First-principles data

When FeCsO₂ in No. 15 is calculated with r²SCAN+U, the highest magnetic moment on any atom is 3.63 μ_B, the μ0M is 0.00 T and the energy advantage of parallel spin alignment over the best alternative arrangement is -176 meV per magnetic atom. In the lab, FeCsO2 (Pbca) shows an ordered moment of 3.9 μB (for Fe, neutron powder diffraction).